{"compound": "SrCu₂O₂", "space_group": "I4₁/amd", "system": "+2.25% uniaxial strain along [110]", "method": "HSEsol", "calculated minimum direct energy gap [eV]": 3.105, "experiment": "unstrained SrCu2O2 (I41/amd): band gap = 3.3 eV (298 K)"}
{"compound": "CsHgScF₆", "space_group": "P312", "method": "DFT (LDA)", "calculated minimum direct energy gap [eV]": 3.258}
{"compound": "NiPbH₆", "space_group": "R3̄m", "system": "-1.2% biaxial strain in the (10-10) plane", "method": "revTPSS", "calculated minimum direct energy gap [eV]": 2.646}
{"compound": "theta-Al₂O₃", "space_group": "C2/m", "system": "+1.2% uniaxial strain along [100]", "method": "BEEF-vdW", "calculated minimum direct energy gap [eV]": 4.893, "experiment": "unstrained Al2O3 (sapphire, R-3c): band gap = 9.0 eV"}
{"compound": "ordered In₀.₆Al₀.₄P", "space_group": "R3m", "system": "-2% biaxial strain in the (11-20) plane", "method": "hybrid DFT (HSE06)", "calculated minimum direct energy gap [eV]": 2.111, "experiment": "In0.6Al0.4P (alloy, P63mc): band gap = 2.23 eV (nanostructure, 300 K, photoluminescence)"}
{"compound": "Sr₂Ca₂AsBiO", "space_group": "I4mm", "system": "on the lattice of Sr2Ca2SbBiO", "method": "DFT (PBEsol)", "calculated minimum direct energy gap [eV]": 0.949}
{"compound": "Mg₃Nb₂O₈", "space_group": "C2/m", "method": "AM05", "calculated minimum direct energy gap [eV]": 4.562}
{"compound": "YNbSe₄", "space_group": "I4₁/a", "system": "at 6 GPa", "method": "DFT (LDA)", "calculated minimum direct energy gap [eV]": 0.227}